Calculated properties

Formula; Symmetry; Method; Cell volume per atom [Å³/atom]; experiment
Bi2GeO5; Cmc21; GGA-PBEsol; 14; volume = 14.46 Å³/atom (diffraction)